Simulation summary

Task: estimate the r2SCAN result for ordered Ba₀.₅Sr₀.₅ (P6̄m2).
Answer: volume 61 Å^3/atom

Q: What does PBEsol give for Cd₂MgSeTe₂ (Cm) (at 2 GPa)?
A: The volume is 30 Å^3/atom.

Q: What does r2SCAN+D3(BJ) give for oxygen (O) (P4₂/mnm) (remark: doubtful)?
A: The volume is 18 Å^3/atom.

Experimentally, SiSe2 (Ibam) at ambient pressure has a volume of 28.25 Å³/atom (diffraction).
Task: estimate the PET-MAD-S 1.6+D3(BJ) (machine-learned potential) result for orthorhombic silicon diselenide (at 0.5 GPa).
Answer: volume 27 Å^3/atom

Task: estimate the HSE06+D3 result for H₂HgNCl (Pmma) (+1% uniaxial strain along [010]).
Answer: volume 15 Å^3/atom

Q: What does r2SCAN give for ditantalum nitride (Ta₂N) (P3̄1m)?
A: The volume is 13 Å^3/atom.

Task: estimate the r2SCAN result for ordered Cd₀.₅Mg₀.₅S₀.₂₅Te₀.₇₅ (P3m1).
Answer: volume 32 Å^3/atom

Q: What does SG4 give for TiScN₂ (R3̄m)?
A: The volume is 10 Å^3/atom.

In experiments on Mg2SiO4 (Pnma), the volume is 10.36 Å³/atom (295 K, diffraction).
Q: What does r2SCAN give for magnesium orthosilicate (Mg₂SiO₄) (P3̄m1)?
A: The volume is 10 Å^3/atom.

Task: estimate the PET-OMAD-S (machine-learned potential) result for Sn₃As₂SeS₅ (P1) (+1% biaxial strain in the (010) plane).
Answer: volume 25 Å^3/atom

Q: What does r2SCAN give for InCu2Ga3O6 (C2/m)?
A: The volume is 12 Å^3/atom.

Task: estimate the r2SCAN result for ordered LaSn₀.₂₅Ge₀.₇₅ (Cm) (-2% biaxial strain in the (010) plane).
Answer: volume 28 Å^3/atom